Calculated properties

rhombohedral Bi2Te3 [R-3m], +0.8% uniaxial strain along [0001] by r²SCAN+D3(BJ) -> computed smallest direct gap 0.751 eV; vs lab value: unstrained Bi2Te3 (R-3m): smallest direct gap 0.18 eV
cubic Sc$_{4}$C$_{3}$ [I$\bar{4}$3d], (110) in-plane biaxial strain of -1.6% by r²SCANh -> computed smallest direct gap 0.962 eV
orthorhombic B$_{3}$P$_{2}$As [Pmm2], at 16 gigapascals by evGW@r²SCAN -> computed smallest direct gap 1.880 eV
triclinic C$_{10}$HgMn$_{2}$O$_{10}$ [P$\bar{1}$] by optPBE-vdW -> computed smallest direct gap 2.625 eV
trigonal CdZnS$_{2}$ [P3m1], (0001) in-plane biaxial strain of +1% by PBEsol -> computed smallest direct gap 1.307 eV
KLuS2 [P63/mmc] by r2SCAN -> computed smallest direct gap 3.552 eV
monoclinic La$_{6}$AgAuO$_{12}$ [C2/m], (001) in-plane biaxial strain of -4.5% by r2SCAN -> computed smallest direct gap 1.569 eV
chalcopyrite ZnGeAs$_{2}$ [I$\bar{4}$2d] by r²SCAN0 -> computed smallest direct gap 1.812 eV; vs lab value: band gap 1.15 eV (chalcopyrite, at Γ)
InGaAl6P8 [Cm] by r²SCAN0 -> computed smallest direct gap 3.311 eV
MgGa2Te4 [I422] by HSE06 -> computed smallest direct gap 0.215 eV
orthorhombic CBrN [Pmmn], at the lattice parameters of CIN by rVV10 (remark: doubtful: it relaxed to a cell whose proportions differ from the given one's by over 8%) -> computed smallest direct gap 4.576 eV
monoclinic C$_{10}$H$_{10}$Cl$_{4}$N$_{2}$Pt [C2/m], at 1.5 gigapascals by rev-vdW-DF2 -> computed smallest direct gap 0.816 eV
alpha-cristobalite GeO2 [P41212], +1.6% biaxial strain in the (100) plane by AK13 -> computed smallest direct gap 5.086 eV; vs lab value: unstrained GeO2 (rutile, P42/mnm): band gap 4.68 eV (10 K, optical absorption)
trigonal BiGaSeO$_{6}$ [P312] by MS2 -> computed smallest direct gap 2.083 eV
rhombohedral Y$_{3}$InTe$_{6}$ [R3m] by HSE06+D3(BJ) -> computed smallest direct gap 1.524 eV
triclinic C$_{22}$H$_{19}$NOSe [P1], at 1 gigapascals by HISS -> computed smallest direct gap 3.477 eV